formula  space group  case  method  remark  work function [eV]  experiment
rock-salt ScN  Fm-3m  (001) surface, 15.8 Å film  PBE  -  3.6  -
TiNbO4  Cmmm, orthorhombic  (100) surface, 6.6 Å film  r2SCAN  -  4.7  -
L12 Ni3Fe  Pm-3m  (111) surface, 6.0 Å film  PBE  -  5.0  -
NiCu  -  (001) film, about 8 Å thick ({311} on the underlying cubic axes), with Ag for the outermost Cu  PBEsol  -  4.5  -
Ti3CN2  Immm, orthorhombic  (010) surface, 4.2 Å film  optB88-vdW  -  3.2  -
delta-TiN  -  (110) surface, 7.4 Å film  PBEsol  -  3.1  TiN (Fm-3m): work function 4.7 eV
Li3LaBi2  -  (10-10) surface slab, about 12 Å thick  MS2  doubtful  3.7  -
TiMoSi2  Imm2, orthorhombic  (100) surface, 4.6 Å film  LDA  -  4.2  -
CsCl-type YRh  -  (110) surface, 14.4 Å film  PBEsol  -  3.6  -
HfMoN2  P-6m2, hexagonal  (11-20) surface, 4.4 Å film  PBEsol  -  3.9  -
TaS2  R-3m, rhombohedral  two-dimensional (2D) nanosheet, 5 layers  WC  -  5.1  TaS2 (P63/mmc): work function 5.6 eV
HfTi5N6  C2/m, monoclinic  (100) surface, 19.4 Å film  PBE  -  2.9  -
WSeTe  -  In incorporated on the W sublattice (In_W) in a sheet, 1 in 12  WC  -  4.8  -
delta2-MoN  -  (10-10) surface, 10.0 Å film  LDA  -  4.5  MoN (phase not stated): work function 5.33 eV (capacitor top electrode material)
C14 HfAl2  P63/mmc  (10-10) surface, 13.5 Å film  PBEsol  -  4.0  -
SrNi2As2  I4/mmm, tetragonal  (100) surface, 8.3 Å film  PBE  -  4.0  -